Crystal  Symmetry  System  Theory  Remark  Bulk modulus [GPa]  measured
Bi3Sb  No. 6  -  PET-OMat-S (machine-learned potential)  -  48  -
In2Sc2YN5  No. 65  -  SevenNet-l3i5 (machine-learned potential)  -  166  -
L12 In3Sc  -  -  DFT (PBE)  -  56  -
BAl2P2As  No. 44  -  PET-MAD-S 1.6 (machine-learned potential)  -  92  -
hexagonal TiB2  -  -  DFT (PBEsol)  -  265  bulk modulus 260 GPa (powder, high-pressure X-ray diffraction)
GaIn3N3As  No. 38  -  GFN1-xTB (tight binding)  -  73  -
InSc3N4  Cmmm  -  DFT (PBE)  -  189  -
Zn2SeTe  R-3m  -  PET-MAD-S 1.6 (machine-learned potential)  -  68  -
PbSnPt5  No. 123  -  PET-MAD-S 1.6 (machine-learned potential)  -  151  -
VTiC  No. 160  -  MACE-MPA-0 (machine-learned potential)  -  173  -
Co6AlTi  No. 123  -  MACE-MPA-0 (machine-learned potential)  -  172  -
Sn8ZnFe  No. 21  -  PET-OMat-S (machine-learned potential)  -  50  -
Cd3MgSe2Te2  No. 156  -  DFT (PBE)  -  39  -
GeHf3O8  C2  -  DFT (PBE)  -  83  -
Cu2AgSb  No. 156  -  PET-MAD-S 1.6 (machine-learned potential)  -  83  -
W  Im-3m  -  DFT (PBE)  -  306  bulk modulus 311 GPa (bcc, single crystal, 300 K, adiabatic)
Al2CuAg  No. 187  -  PET-OMat-S (machine-learned potential)  -  99  -
AlP  R-3m  -  GFN1-xTB (tight binding)  -  55  AlP (F-43m): bulk modulus 95 GPa
MgHgCu3S5  R3m  -  PET-OMat-S (machine-learned potential)  -  67  -
SnGe2SiO8  No. 65  -  DFT (PBEsol)  -  229  -
zinc-blende GaN  F-43m  at 4 GPa  PBE+D3(BJ)  -  195  GaN (P63mc) at ambient pressure: bulk modulus 200 GPa (recommended rounded value)
NaSbTe2  No. 166  -  DFT (PBE)  -  28  -
WNb  No. 221  -  DFT (r2SCAN)  -  242  -
Pt2CoFeB4  No. 6  -  SevenNet-l3i5 (machine-learned potential)  doubtful: it relaxed to a cell whose proportions differ from the given one's by over 8%  257  -